First-principles data

r2SCAN gives Hf$_3$Mo$_2$Ag intermetallic in P4/mmm a volume of 18.7 Å³ per atom.

r2SCAN+rVV10 gives the magnesium chromium telluride MgCr$_2$Te$_4$ in Fd$\bar{3}$m a net magnetic moment of 0.86 μB per atom.

r2SCAN gives KUSiO$_5$(OH) in P2$_1$ an electrons per atom (filled shells, K 3p) of 6.0, a band centre from the valence band top (filled shells, K 3p) of -11.31 eV, an electrons per atom (filled shells, U 6d) of 1.7, a band centre from the valence band top (filled shells, U 6d) of -3.20 eV, an electrons per atom (filled shells, U 5f) of 2.5 and a band centre from the valence band top (filled shells, U 5f) of -1.68 eV.

r2SCAN gives Ca4PrO(BO3)3 in Cm a formation energy of -3.20 eV per atom.

r2SCAN gives Ir in R-3m an interband ε2 (3 eV) of 28 and an interband ε2 (5 eV) of 7.1.

r2SCAN predicts that WRu$_3$ intermetallic in Pmm2 has a states at the Fermi level of 0.84 per eV per atom.

r2SCAN gives Nb$_4$Zn intermetallic in Fmmm a reflectance (450 nm) of 53 %, a reflectance (550 nm) of 59 %, a reflectance (633 nm) of 63 % and a reflectance (650 nm) of 63 %.

r2SCAN+rVV10 gives C$_{15}$H$_{15}$F$_2$N$_3$O$_4$S in P$\bar{1}$ an electrons per atom (filled shells, C 2p) of 2.7, a band centre from the valence band top (filled shells, C 2p) of -5.24 eV, an electrons per atom (filled shells, H 1s) of 0.6, a band centre from the valence band top (filled shells, H 1s) of -6.10 eV, an electrons per atom (filled shells, O 2p) of 4.6 and a band centre from the valence band top (filled shells, O 2p) of -3.45 eV.

r2SCAN predicts that Ti$_4$CBi$_2$ in Pbam has a mean Bader charge (Ti) of 1.24 e, a mean Bader charge (C) of -2.34 e and a mean Bader charge (Bi) of -1.32 e.

As measured, Fe2As (P4/nmm) has a bulk modulus of 168.6 GPa (high-pressure synchrotron X-ray diffraction). r2SCAN predicts that diiron arsenide in P4/nmm has a shear modulus of 33.5 GPa, a Young's modulus of 91.0 GPa, a Poisson ratio of 0.36, a density of 7.39 g/cm³, a hydrostatic bulk modulus of 105 GPa and a universal anisotropy index of 0.69.

r2SCAN gives Hf$_4$In$_5$Al intermetallic in P4/m an interband ε2 (3 eV) of 20 and an interband ε2 (5 eV) of 10.

r2SCAN+rVV10 predicts that the strontium aluminum arsenide SrAlAs in Pnma has a shear modulus of 34.8 GPa, a Young's modulus of 85.4 GPa, a Poisson ratio of 0.23, a density of 4.04 g/cm³, a hydrostatic bulk modulus of 51.9 GPa and a universal anisotropy index of 0.08.

r2SCAN+rVV10 gives the bismuth indium sulfide BiIn$_2$S$_4$ in P4/nnc a field gradient Vzz (Bi) of -89.3 ×10²¹ V/m², a field gradient's asymmetry (Bi) of 0.00, a quadrupole coupling size (Bi) of 911 MHz, a highest NQR line (Bi) of 152 MHz, a field gradient Vzz (S) of -5.45 ×10²¹ V/m² and a field gradient's asymmetry (S) of 0.39.

r2SCAN gives dipotassium tellurate in Fddd a distance to the next valence band of 0.00 eV.

HSE06 predicts that Sr$_3$LaZnRuO$_8$ in Amm2 has a calculated band gap of 2.54 eV.

r2SCAN predicts that TiTa$_3$Cr$_8$ intermetallic in R3m has an electrons per atom (filled shells, Ti 3d) of 2.8, a band centre from the Fermi level (filled shells, Ti 3d) of -1.82 eV, an electrons per atom (filled shells, Ta 5d) of 3.9, a band centre from the Fermi level (filled shells, Ta 5d) of -2.41 eV, an electrons per atom (filled shells, Cr 3d) of 5.2 and a band centre from the Fermi level (filled shells, Cr 3d) of -2.16 eV.

r2SCAN predicts that Pt$_6$CuZn$_5$ intermetallic in Immm has a states at Fermi level with spin-orbit coupling of 0.24 per eV per atom and a cohesive energy with spin-orbit coupling of 4.05 eV/atom.

HSE06 gives Sr2CaSn2 in C2/m a calculated band gap with spin-orbit coupling of 0.00 eV.

r2SCAN+rVV10 predicts that BaSrMgSbAs in Cmc21 has a calculated least direct gap slope with log volume of -2.44 eV and a hydrostatic bulk modulus of 36.9 GPa.

r2SCAN gives MgNbNi$_2$Sn$_2$ intermetallic in R3m a states at the Fermi level of 0.45 per eV per atom.

r2SCAN predicts that Zr5Ti7O24 in P2 has a r2SCAN gap without the coupling of 3.30 eV.

r2SCAN+U gives MnTi$_2$(PO$_4$)$_3$ in R$\bar{3}$c an electrons per atom (filled shells, Mn 3d) of 5.1, a band centre from the valence band top (filled shells, Mn 3d) of -4.23 eV, an electrons per atom (filled shells, Ti 3d) of 2.0, a band centre from the valence band top (filled shells, Ti 3d) of -5.22 eV, an electrons per atom (filled shells, P 3p) of 1.0 and a band centre from the valence band top (filled shells, P 3p) of -7.94 eV.

r2SCAN predicts that the yttrium palladium arsenide YPdAs in P$\bar{6}$2m has a formation energy of -1.29 eV per atom.

r2SCAN predicts that Ca$_4$Mg$_3$Ag intermetallic in P4/mmm has a width of hyperbolic range of 0.00 eV and a mean interband ε2 from 800 to 2500 nm of 8.8.